We ran PET-OMAD-S (machine-learned potential) on rock-salt ZrC in Fm-3m (-3% biaxial strain in the (110) plane) and found that its atomic volume is 12.2 Å³/atom. As measured, unstrained ZrC (Fm-3m) has a volume of 12.98 Å³/atom (298 K, diffraction).

When KRb3Cl4F4 in Amm2, orthorhombic is calculated with HSE06, the largest Cl–ligand distance in the first coordination shell is 2.505 Å.

We ran PBEsol on InAlGa2O6 in Cm, monoclinic and found that its static dielectric constant ε0 is 11.2.

We ran optB88-vdW on CuSnS3 in R-3, rhombohedral (-2.25% uniaxial deformation along [0001]) and found that its N(E) within ~0.2 eV of EF is 0.758 states/eV per atom.

We ran PET-OMat-S (machine-learned potential) on Zr2Ti2PdPt3Si4 in Fmm2, orthorhombic and found that its heat of formation is -0.90 eV/atom.

We ran r2SCAN on Ag3SnF7 in Cm, monoclinic and found that its electron band mass is 0.50 m₀.

We ran PBE0 on In2Ga3AsP4 in R3m, rhombohedral and found that its theoretical band gap is 1.70 eV.

We ran TASK on BeAg2GeS4 in I-4, tetragonal (remark: doubtful) and found that its hole effective mass mh* harmonically averaged over directions is 0.920 m₀.